Q: What does r2SCAN+rVV10 give for Be7H4Te5 [P1]?
A: The calculated energy band gap is 2.5 eV.

Q: What does r2SCAN meta-GGA give for a neutral vacant N site (Va<sub>N</sub>) in potassium barium hafnium nitride (KBa<sub>4</sub>Hf<sub>5</sub>N<sub>10</sub>) [P4/n, #85]?
A: The vacancy-induced change in total magnetic moment is 0.99 μ_B.

Q: What does r2SCAN meta-GGA give for Sr<sub>4</sub>NiGe<sub>3</sub>Te<sub>4</sub>O<sub>24</sub> [P312, #149] (element: O, face: (0 0 1))?
A: The formation energy of a surface O vacancy is 1.95 eV.

Task: estimate the r2SCAN meta-GGA result for tantalum tungsten rhenium silicide (TaW<sub>8</sub>Re<sub>4</sub>Si<sub>26</sub>) [I4/m, #87].
Answer: K<sub>0</sub> 233 GPa

Task: estimate the r2SCAN meta-GGA result for Ba<sub>4</sub>V<sub>2</sub>O<sub>8</sub>Te [Cc, #9].
Answer: mean atomic volume 21 Å³ per atom

Task: estimate the r2SCAN+rVV10 result for cesium copper magnesium telluride (CsCuMgTe<sub>2</sub>) [I-4m2, #119].
Answer: K<sub>0</sub> 27 GPa

Q: What does an optimally tuned hybrid give for SiOS [Pnma]?
A: The calculated energy band gap is 6.3 eV.

Q: What does r2SCAN meta-GGA give for palladium titanium nitride (Pd<sub>2</sub>Ti<sub>4</sub>N<sub>3</sub>) [P-3m1, #164]?
A: The ΔE<sub>f</sub> is -1.5 eV/atom.

Task: estimate the r2SCAN meta-GGA result for sodium palladium carbide (Na<sub>2</sub>PdC<sub>2</sub>) [P-3m1, #164].
Answer: mass density 3.29 g/cm^3, E<sub>hull</sub> (compound itself excluded from the hull) 20 meV/atom and energy of cohesion 4.33 eV/atom

Measurements on Zr0.5Nb0.5C (alloy, Fm-3m) find a Young's modulus of 451 GPa (before irradiation).
Q: What does r2SCAN meta-GGA give for zirconium niobium carbide (ZrNbC<sub>2</sub>) [Fd-3m, #227]?
A: The modulus of rigidity (G) is 199 GPa and the Young's modulus E is 480 GPa.

Q: What does DFT (PBEsol) give for tantalum vanadium telluride (TaV<sub>3</sub>Te<sub>2</sub>) [C2/m, #12]?
A: The K<sub>0</sub> is 120 GPa.

Task: estimate the HSE06 hybrid DFT result for Li<sub>4</sub>ZnGe<sub>2</sub>Te<sub>3</sub>S<sub>4</sub> [C2, #5].
Answer: calculated minimum direct energy gap 2.84 eV and calculated electronic band gap E<sub>g</sub> with SOC included 2.52 eV

Q: What does r2SCAN+rVV10 give for BiInO3 [Pnma]?
A: The ΔE<sub>f</sub> is -1.6 eV/atom.

Task: estimate the DFT (PBEsol) result for calcium zirconium germanide (CaZrGe) [P4/nmm, #129].
Answer: mass density 4.72 g/cm^3, E<sub>hull</sub> (compound itself excluded from the hull) 154 meV/atom and Fermi-level density of states 1.27 per eV per atom

Q: What does r2SCAN+rVV10 give for a (0001)-oriented surface of cobalt selenide (Co<sub>3</sub>Se<sub>4</sub>) [P-3m1, #164]?
A: The surface energy per unit area is 0.3 J/m2.

Task: estimate the r2SCAN meta-GGA result for chromium titanium oxide (CrTi<sub>2</sub>O<sub>6</sub>) [P4<sub>2</sub>/mnm, #136] (remark: the magnetic order is undecided).
Answer: largest site-resolved magnetic moment 1.71 μ_B, saturation magnetization 0.26 T and energetic preference for ferromagnetism over the lowest-lying alternative ordering 6 meV per magnetic atom

Q: What does revTPSS give for intermetallic AgHg<sub>3</sub> [Cmcm, #63]?
A: The mass density is 14.02 g/cm^3 and the Fermi-level density of states is 0.32 per eV per atom.

Q: What does r2SCAN meta-GGA give for TaSiAs [Pnma]?
A: The modulus of rigidity (G) is 116 GPa and the Young's modulus E is 282 GPa.

Q: What does r2SCAN meta-GGA give for intermetallic Ni<sub>2</sub>Pt<sub>3</sub> [P4/m, #83]?
A: The calculated energy band gap is 0.0 eV.

Q: What does r2SCAN meta-GGA give for Zr2Fe3Ni [R-3m]?
A: The largest site-resolved magnetic moment is 2.47 μ_B, the saturation magnetization is 0.00 T, the abs((N_↑ − N_↓)/(N_↑ + N_↓)) at E<sub>F</sub> is 0.00 % and the energetic preference for ferromagnetism over the lowest-lying alternative ordering is -57 meV per magnetic atom.

Q: What does r2SCAN+rVV10 give for Sr4Sb6O19 [I23] (remark: with most of the surface rearranged)?
A: The Wulff-shape surface energy Σγ_hkl A<sub>hkl</sub>/ΣA_hkl is 1.46 J/m2, the Wulff shape flatness is 1, the elongation of the Wulff polyhedron is 1, the sphericity of the equilibrium crystal shape is 0.96 and the formation energy E<sub>f</sub> of 5 nm NPs is -2.047 eV/atom.

Q: What does r2SCAN meta-GGA give for titanium beryllium carbide (TiBe<sub>2</sub>C<sub>2</sub>) [P-3m1, #164]?
A: The mean atomic volume is 8 Å³ per atom.

Experiment gives SrS (Fm-3m) a formation enthalpy of -473 kJ/mol (298 K, thermochemical tables).
Q: What does r2SCAN+rVV10 give for B1 SrS?
A: The ΔE<sub>f</sub> is -2.5 eV/atom.

When VC (Fm-3m) is measured, the formation enthalpy is -101.7 kJ/mol (NaCl type, 298 K).
Task: estimate the r2SCAN meta-GGA result for rock-salt VC [Fm-3m].
Answer: ΔE<sub>f</sub> -0.5 eV/atom